Simulation summary

## monoclinic ruthenium iridium oxide RuIrO₄ (space group P2₁/c), (001) biaxial strain, ε = -4.5%
DFT-r2SCAN results
unit cell dimension a: 4.654 angstrom
cell parameter along the b axis: 4.654 angstrom
lattice parameter c: 5.089 angstrom
mass density: 10.76 g cm⁻³
mean distance to the closest neighbouring atom: 1.948 angstrom
minimum first-shell distance around O: 1.945 angstrom

## tetragonal Fe-Cu-Cd-Al compound FeCuCdAl (space group P4mm), 8 GPa
DFT-PBE results
unit cell dimension a: 2.828 angstrom
lattice parameter c: 6.867 angstrom
mass density: 7.826 g cm⁻³
mean distance to the closest neighbouring atom: 2.573 angstrom
mean Cd-site bond distance (CN = 12): 2.788 angstrom

## Rb2KInF6 (space group Fm-3m)
DFT-r2SCAN results
unit cell dimension a: 9.126 angstrom
mass density: 3.835 g cm⁻³
mean distance to the closest neighbouring atom: 2.349 angstrom
experiment: a = 9.091 Å (298 K, diffraction)

## hexagonal La-Co-Pb compound LaCo₃Pb₂ (space group P6/mmm), 3 GPa
DFT-PBEsol results
unit cell dimension a: 5.633 angstrom
lattice parameter c: 3.958 angstrom
mass density: 11.15 g cm⁻³
mean distance to the closest neighbouring atom: 2.677 angstrom
mean Co-site bond distance (CN = 8): 2.689 angstrom